Calculated properties

According to CAM-B3LYP, ScGe₂NbO₈ [I4̄, no. 82] has a volume of 10 Å3/atom.
According to DFT (r2SCAN), Na₂ScBiS₄ [P2/m, no. 10] has a volume of 22 Å3/atom.
According to DFT (r2SCAN), ZrNbAl3Ga [R3m] has a volume of 16 Å3/atom.
According to DFT-PBEsol, strontium molybdate (SrMoO₄) [Cmcm, no. 63] has a volume of 16 Å3/atom. Experiment gives SrMoO4 (I41/a) a volume of 14.71 Å³/atom (diffraction).
According to DFT (r2SCAN), RuW2N3 [R32] has a volume of 10 Å3/atom.
According to hybrid DFT (HSE06), Ti₃Nb₃Al₂C₄ [P3̄m1, no. 164] has a volume of 13 Å3/atom.
According to DFT-PBEsol, ZnSnSe₃ [R3̄, no. 148] has a volume of 24 Å3/atom.
According to OFR2, Ti₃Mo [Amm2, no. 38] has a volume of 16 Å3/atom.
At the DFT-PBEsol level, HfFeS₂ [P3̄1m, no. 162] (remark: not the ground state) shows a volume of 15 Å3/atom.
At the DFT-PBEsol level, Sr₂CuIn₃ [Cm, no. 8] shows a volume of 26 Å3/atom.
At the Stillinger-Weber (force field) level, BC8 silicon ((001) plane strained biaxially by -1.6%) shows a volume of 18 Å3/atom. In the lab, unstrained Si (Ia-3) shows a volume of 18.26 Å³/atom (diffraction).
According to DFT (r2SCAN), NiAgIn₄ [P4/mmm, no. 123] (under 3 GPa pressure) has a volume of 21 Å3/atom.